Simulation summary

compound, space group, case, functional, equilibrium volume V0 (GGA-PBE) [A^3/atom], formation energy (DFT-PBE) [eV/atom], measured
AlB2-type tantalum diboride, "P6/mmm, hexagonal", compare: mixture, DFT-PBE, 9.22, -0.653, "volume 8.81 Å³/atom (diffraction), formation enthalpy -50 kcal/mol (298 K)"
Ta2ZrB6, "P63/mmc, hexagonal", compare: mixture, DFT-PBE, 9.52, -0.785, -
KGe3NbO9, "P-6c2, hexagonal", compare: mixture, DFT-PBE, 16.08, -1.958, -
CoMgIO6, "P312, trigonal", compare: mixture, DFT-PBE, 10.98, -1.042, -
Ni3W3C, "Fd-3m, cubic", compare: mixture, DFT-PBE, 12.15, -0.044, -
Cu2CaS2, "I41/amd, tetragonal", compare: structure, DFT-PBE, 20.15, -0.910, -
AlPO4, Fddd, compare: structure, DFT-PBE, 21.43, -2.617, "AlPO4 (P3121): volume 12.86 Å³/atom (diffraction); AlPO4 (phase not stated): formation enthalpy -1733.8 kJ/mol (single crystal, 298 K)"
lithium calcium silicate, "I-42m, tetragonal", compare: mixture, DFT-PBE, 10.60, -2.679, volume 10.33 Å³/atom (diffraction)
dehydroxylated pyrophyllite (Al2Si4O11), "P-1, triclinic", compare: mixture, DFT-PBE, 14.43, -2.817, volume 13.02 Å³/atom (diffraction)
Hf5Si3, P63/mcm, compare: mixture, DFT-PBE, 18.57, -0.739, "formation enthalpy -559 kJ/mol, or -0.724 eV/atom (298 K)"